Calculated properties

Er8CoGa3 (No. 186)
functional: DFT-r2SCAN
electrons per atom (filled shells, Ga 4p): 2.6
band centre from the Fermi level (filled shells, Ga 4p): -1.92 eV

Rb3Li2HgF8 (No. 164)
functional: DFT-r2SCAN
field gradient Vzz (Li): -0.19 ×10²¹ V/m²
field gradient's asymmetry (Li): 0.00
quadrupole coupling size (Li): 0.184 MHz
highest NQR line (Li): 0.092 MHz

YMgIn (No. 189)
functional: DFT-r2SCAN
absorption of a small sphere in water (400 to 700 nm): 16 μm²/μm³
absorption of a small sphere in water (700 to 1350 nm): 3.5 μm²/μm³

Sr2MnPt4Si3 (P-4m2)
functional: DFT-r2SCAN
field gradient Vzz (Sr): 2.31 ×10²¹ V/m²
field gradient's asymmetry (Sr): 0.43
quadrupole coupling size (Sr): 17.0 MHz
highest NQR line (Sr): 2.79 MHz
field gradient Vzz (Mn): 3.82 ×10²¹ V/m²
field gradient's asymmetry (Mn): 0.00

CsKTiS3 (No. 15)
functional: r2SCAN+rVV10
formation energy: -1.6 eV/atom

Li2B12H12 (No. 14)
functional: DFT-r2SCAN
volume: 9 Å³/atom
expt.: Li2B12H12 (Pa-3): volume 8.45 Å³/atom (293 K, diffraction)

CuSeO3 (copper selenite) (No. 2)
functional: r2SCAN+U
mean Bader basin volume (Cu): 10.1 Å³
mean Bader basin volume (Se): 16.2 Å³
mean Bader basin volume (O): 13.6 Å³

LaYIn (No. 107)
functional: DFT-r2SCAN
unscreened plasma energy of free electrons: 2.70 eV
least unscreened plasma energy over polarisations: 1.16 eV
lowest plasmon: 11.74 eV
plasmonic quality −ε1/ε2 at 633 nm: 0.03
sunlight absorbed by an opaque piece: 43 %
daylight through a 10 nm film: 23 %